Simulation summary

With rev-vdW-DF2, we obtain for Sm2Mn3Sb4S12 [C2/m, #12] (remark: 4f moments left out) a spin moment of Mn of 4.01 μB.
Measurements on BaMn2P2 (I4/mmm) find an ordered moment of 4.2 μB (ThCr2Si2-type tetragonal, powder, for Mn, neutron diffraction). With MS2, we obtain for BaMn2P2 [I4/mmm, #139] a spin moment of Mn of 3.51 μB.
In the lab, Cu2MnAl (Fm-3m) shows an ordered moment of 4 μB (Heusler, for Mn). Calculations on L21 Cu2MnAl with LAK yield a spin moment of Mn of 3.90 μB.
With DFT-LDA, we obtain for Mn5Si3O12 [Ia-3d] a spin moment of Mn of 4.15 μB.
Experimentally, Pd2MnSn (Fm-3m) has an ordered moment of 4.2 μB (for Mn). Calculations on full-Heusler Pd2MnSn with revPBE+D3 yield a spin moment of Mn of 3.89 μB.
With DFT (PBE), we obtain for Be3Mn4Si3O12S [P-43n, #218] a spin moment of Mn of 3.94 μB.
With revPBE+D3, we obtain for β-manganese monoboride a spin moment of Mn of 1.76 μB.
Experiment gives Mn3Si (Fm-3m) an ordered moment of 1.72 μB (DO3, for Mn, B site). With B3LYP, we obtain for Mn3Si [Fm-3m] a spin moment of Mn of 3.99 μB.
Calculations on manganese tetraboride [P21/c, #14] with DFT (PBE) yield a spin moment of Mn of 0.00 μB.
Calculations on Cu2MnIn [Fm-3m, #225] with r²SCAN+D3 yield a spin moment of Mn of 3.94 μB.
As measured, MnFe2O4 (Fd-3m) has an ordered moment of 4.6 μB (spinel, powder, for Mn, 4.2 K, mean over tetrahedral A site, about 81% Mn, rest Fe, neutron diffraction) and an ordered moment of 4.6 μB (spinel, for Fe, 4.2 K, octahedral B-site average, about 90% Fe, rest Mn, neutron diffraction). Calculations on spinel manganese ferrite [Fd-3m, #227] with rVV10 yield a spin moment of Mn of 2.96 μB and a spin moment of Fe of 3.56 μB.
Measurements on CaMn2O4 (Pbcm) find an ordered moment of 3.6 μB (orthorhombic, for Mn, 4.2 K). Calculations on CaMn2O4 marokite with BEEF-vdW yield a spin moment of Mn of 3.12 μB.